First-principles data

When the (110) facet of ScAg₄ (#87) (4.6 Å thin film) is calculated with HSE03 (remark: doubtful: it includes the strain energy of another functional's geometry), the surface energy is 1.07 J/m².
When the (111) facet of platinum digermanide (PtGe₂) (#225) (10.4 Å thin film) is calculated with hybrid DFT (HSE06) (remark: doubtful: it includes the strain energy of another functional's geometry), the surface energy is 0.67 J/m².
We ran DFT-PBEsol on the (101) facet of ZrAu (#123) (9.8 Å thin film) and found that its work function is 4.27 eV.
We ran DFT (r2SCAN) on Ir at a substitutional site (Ir_Al) in aluminum (Al) (#139) (with 6.25% iridium) and found that its density of states within about 0.4 eV of the Fermi level is 0.380 states/eV per atom.
We ran v2-sregTM on a neutral Si vacancy defect (Vac_Si) in Sc₃NiGa₃Si₂ (#157) (supercell size: 27 atoms) and found that its density of states within about 0.4 eV of the Fermi level is 0.434 states/eV per atom.
We ran DFT (r2SCAN) on the (11-20) surface of Sc4Ag2ZnGa (R-3m) (9.5 Å film) and found that its density of states within about 0.2 eV of the Fermi level is 0.870 states/eV per atom.
We ran DFT (r2SCAN) on Mo-site Fe (Fe_Mo) in Nb₃Mo₂ (#139) (1-in-10 replacement) and found that its density of states within about 0.4 eV of the Fermi level is 0.696 states/eV per atom.
When a neutral interstitial H atom (Hᵢ) in Hf₆O (#162) (supercell size: 28 atoms) is calculated with DFT (r2SCAN), the largest shift of a host atom is 0.026 Å.
We ran MACE-MPA-0 (machine-learned potential) on the (112̄0) facet of NiAuAgIn₂ (#156) (8.8 Å thin film) and found that its surface energy is 0.68 J/m².
We ran hybrid DFT (HSE06) on the (001) facet of CaZnSn (#62) (15.9 Å thin film) and found that its density of states within about 0.2 eV of the Fermi level is 0.175 states/eV per atom.
We ran WC on a neutral As vacancy defect (Vac_As) (next to 1 Ga and 3 In) in ordered In₀.₅Ga₀.₅As (#121) (32-atom simulation cell, with respect to the elemental phases) (remark: doubtful: it includes the strain energy of another functional's geometry) and found that its formation energy is 2.29 eV.
When tetragonal antiperovskite Li₂HOCl is calculated with r2SCAN+D3(BJ), the lattice constant a is 3.873 Å.
We ran DFT-PBEsol on BaSr₂O₃ (#71) and found that its elastic Debye temperature is 377.1 K.
When neutral Au on the Sr site (Au_Sr) in SrAuF₄ (#140) (24-atom simulation cell, with respect to the elemental phases) is calculated with SevenNet-0 (machine-learned potential), the formation energy is 9.65 eV.
When the (112̄0) facet of La₂PtAl (#160) (9.1 Å thin film) is calculated with DFT (r2SCAN), the surface energy is 1.07 J/m².
We ran r2SCAN+SOC on the (110) facet of CaMgYZn (#216) (10.4 Å thin film) and found that its density of states within about 0.2 eV of the Fermi level is 0.759 states/eV per atom.
We ran DD-RSH-CAM on chalcopyrite copper aluminum disulfide and found that its theoretical widest gap near the Fermi level is 3.899 eV and its theoretical gap between filled and empty levels is 3.899 eV. In experiments on it, the band gap is 3.35 eV (chalcopyrite).
When the (100) facet of Y₂Cu₂O₅ (#12) (17.2 Å thin film) is calculated with r2SCAN+D3(BJ), the surface energy is 1.01 J/m².
When Ga-site Hg (Hg_Ga) (site 1 of 3) in InGa₃Te₃Se (#156) (1-in-12 replacement) is calculated with optB88-vdW (remark: doubtful: it includes the strain energy of another functional's geometry), the substitution energy is 0.56 eV.
We ran DFT (r2SCAN) on MgHg₄STe₄ (#44) and found that its lattice constant a is 4.551 Å, its lattice constant b is 4.574 Å, its lattice constant c is 31.52 Å, its density is 6.929 g/cm³, its mean distance to the nearest neighbour is 2.741 Å and its shortest distance between two atoms is 2.515 Å.
We ran PBEsol+DMFT on WMo₂Ge₆ (#69) and found that its largest lasting moment of a d shell in the paramagnet is 0.046 μB, its largest instantaneous moment of a d shell is 1.710 μB and its mass enhancement of the quasiparticles is 1.050.
When In2S3 (Cm) is calculated with HSE06+D3, the volume is 23.2 Å³ per atom. In experiments on In2S3 (R-3c), the volume is 21.83 Å³/atom (diffraction).
We ran optB88-vdW on a neutral Al vacancy defect (Vac_Al) (2-fold site) in RhAl₅ (#140) (supercell size: 48 atoms) and found that its density of states within about 0.4 eV of the Fermi level is 0.367 states/eV per atom.
When the (112̄0) facet of InGaTe (#156) (10.4 Å thin film) is calculated with HSE12, the theoretical band gap is 0.00 eV.
When the (100) facet of La₃Cu₂Zn₇ (#12) (13.2 Å thin film) is calculated with MACE-MPA-0 (machine-learned potential), the surface energy is 0.90 J/m².
When Ca₄MgTe₅ (#71) is calculated with DFT-PBEsol (remark: doubtful), the mean electron effective mass is 0.35 electron masses.
We ran HISS on a neutral Ga vacancy (next to 2 Ga, 6 Zn and 4 Zr) in Zr2Zn3Ga3 (Pmmm) (32-atom cell) and found that its density of states within about 0.4 eV of the Fermi level is 0.255 states/eV per atom.
We ran hybrid DFT (HSE06) on Ta-site W (W_Ta) (site 4 of 4) in Ta₄Cr₂C₃ (#156) (1-in-16 replacement) and found that its density of states within about 0.4 eV of the Fermi level is 0.310 states/eV per atom.
When a (311) surface slab of ytterbium trialuminide (YbAl₃) (thickness ~8 Å, Ga replacing the outermost Al atoms) is calculated with DFT (r2SCAN), the work function is 3.41 eV.
We ran PET-OMAD-S+D3(BJ) (machine-learned potential) on zinc tetracyanoborate (ZnB₂C₈N₈) (#164) and found that its volume is 14.7 Å³ per atom.
We ran DFT-PBEsol on N-site C (C_N) (site 1 of 5) in Cr₂TiW₂N₅ (#156) (1-in-20 replacement) and found that its density of states within about 0.4 eV of the Fermi level is 0.578 states/eV per atom, its spin polarisation near the Fermi level is 2.84 %, its net spin moment of the cell is 0.604 μB and its largest spin moment on one atom is 1.293 μB.
When Co substituting for Cr in TaCrB4 (P6/mmm) (1 in 4) is calculated with DFT-PBEsol, the lattice constant a is 3.050 Å, the lattice constant c is 6.152 Å, the mean distance from the doped site to its 12 nearest neighbours is 2.272 Å and the change in volume per atom is -0.138 %.